* PbNb2C in P6_3/mmc: vdW-DF2 volume 18 Å³/atom
* La2Ni in I4/mcm: r2SCAN+rVV10 volume 26 Å³/atom
* GeSeTe in C2/m: optB88-vdW density of electronic states g(E) within roughly 0.2 eV on either side of the Fermi level 0.373 states/eV per atom
* W2VCN2 in C2: PBEsol volume 10 Å³/atom
* SiGe7 in P-4m2, -3% uniaxial strain along [110], other dimensions held: r²SCAN E_strained − E_unstrained 8.590 meV/atom, uniaxial stress (+ tensile, − compressive) -4.143 GPa
* V2TiSi2C5 in P3m1: LDA density of electronic states g(E) within roughly 0.2 eV on either side of the Fermi level 0.491 states/eV per atom
* M-YTaO4 in C2/c, +2% uniaxial strain along [100]: LDA theoretical E_g^dir 4.236 eV; vs experiment: unstrained YTaO4 (C2/c): band gap 5.0 eV (transmittance)
* SrO3 in Aea2, pressurized to 15 GPa: r²SCAN mean high-frequency relative permittivity 3.094, long-wavelength index of refraction (isotropic average) 1.759
* NiBa3O4 in R-3c, -2.4% strain applied along the [11-20] axis: PBEsol+DMFT largest paramagnetic-state d-shell local moment at long times 1.879 μB, maximum instantaneous local moment of a d shell 1.925 μB
* Li7O2I3 in I4/mmm: r2SCAN+D4 directional harmonic mean hole mass ⟨1/m_h*⟩⁻¹ 2.107 m_0
* Pd2YAl in P4/mmm: HSE06 (remark: without LO-TO splitting) highest optical phonon frequency at Γ 246 cm^-1
* LiTlO in R-3m: rev-vdW-DF2 lowest zone-center optical phonon frequency (negative if imaginary) 35.51 cm^-1, direction-averaged lattice contribution to the thermal conductivity at 300 K 2.711 W m⁻¹ K⁻¹, 300 K lattice thermal conductivity (LTC) transverse to the c axis 3.458 W m⁻¹ K⁻¹, κ_ph ∥ c at 300 K 1.215 W m⁻¹ K⁻¹, average lattice thermal conductivity of the isotopically pure crystal at 300 K 2.719 W m⁻¹ K⁻¹
* Al2NiLi in Fm-3m, lattice parameters set to LiPtAl2 values: PBEsol net magnetization 0.0 μB per atom
* VZrB4 in P6/mmm: PBEsol E_f -0.9 eV per atom
* PtK2As2 in Cmcm, lattice parameters set to K2PtP2 values: optPBE-vdW (remark: doubtful: the gap is so narrow that the bands may be crossed or inverted) theoretical E_g^dir 0.100 eV
* FeNaO6Br in P312: MACE-MPA-0+D3(BJ) (machine-learned potential) (remark: doubtful: it relaxed to a cell whose proportions differ from the given one's by over 8%) lowest zone-center optical phonon frequency (negative if imaginary) 107.3 cm^-1
* NbLi3O4 in I4/mmm, pressurized to 3 GPa: HSE06 theoretical E_g^dir 2.718 eV
* Sn3Zn4GeN8 in P1: PBEsol directional harmonic mean hole mass ⟨1/m_h*⟩⁻¹ 0.215 m_0, Hill shear modulus 72.71 GPa, E_Hill 188.4 GPa, maximum zone-centre phonon frequency ω_max of the modelled cell 685.0 cm^-1, excess enthalpy over a mechanical mixture of Pna21 ZnGeN2 and Pna21 ZnSnN2 8.953 meV/atom, Poisson's ratio from the Hill-averaged bulk and shear moduli 0.296
* Ni2Sc3Hf in Fmm2: PBEsol (remark: without LO-TO splitting) highest optical phonon frequency at Γ 222 cm^-1
* ZnLi2Ba3 in P4/mmm: PET-OMAD-S (machine-learned potential) E_f 0.0 eV per atom
* Mg4KSb3 in R-3m, +1% biaxial strain parallel to (0001): DD-r2SCANH theoretical bandgap 1.5 eV
* MgZnHg2O4 in P-1: r²SCAN E_f -1.3 eV per atom
* AuRb3C4N4 in R3c: r²SCAN mean high-frequency relative permittivity 2.531, long-wavelength index of refraction (isotropic average) 1.591, n_e − n_o -0.009
* LaHBrI in R3m, pressurized to 1 GPa: rVV10 theoretical E_g^dir 3.070 eV